Simulation summary

Q: What does r2SCAN+rVV10 give for orthorhombic Ba15SrTi16O48 (Imm2, #44)?
A: The atomic volume is 12.8 A^3/atom.

Task: estimate the DFT (PBE) result for orthorhombic K2Au3Ge5 (Ibam, #72).
Answer: atomic volume 22.8 A^3/atom

Q: What does r2SCAN meta-GGA give for orthorhombic Rb2CdZnP2 (Pmm2, #25)?
A: The atomic volume is 28.2 A^3/atom.

Task: estimate the r2SCAN+rVV10 result for Tc4C (P-3m1).
Answer: atomic volume 12.5 A^3/atom

Task: estimate the r2SCAN meta-GGA result for hexagonal CaPt (P6_3/mmc, #194).
Answer: atomic volume 24.1 A^3/atom

Q: What does r2SCAN meta-GGA give for Cs2UO2I4 (C2/m)?
A: The atomic volume is 44.2 A^3/atom.

As measured, Bi13O20 (I23) has a volume of 16.32 Å³/atom (diffraction).
Task: estimate the r2SCAN+rVV10 result for cubic Bi13O20 (P23, #195) (NSP calculation).
Answer: atomic volume 16.2 A^3/atom

Task: estimate the r2SCAN+rVV10 result for tetragonal yttrium oxytelluride (I4/mmm, #139).
Answer: atomic volume 18.9 A^3/atom

Q: What does r2SCAN meta-GGA give for RbCdSb (P63/mmc)?
A: The atomic volume is 37.5 A^3/atom.

Task: estimate the r2SCAN meta-GGA result for rhombohedral LaAuAl4Ge2 (R-3m, #166).
Answer: atomic volume 20.8 A^3/atom

Q: What does r2SCAN meta-GGA give for tetragonal RhIr (P4/mmm, #123)?
A: The atomic volume is 13.9 A^3/atom.

Task: estimate the r2SCAN meta-GGA result for monoclinic Li9Zn2P2F7 (Pm, #6).
Answer: atomic volume 10.5 A^3/atom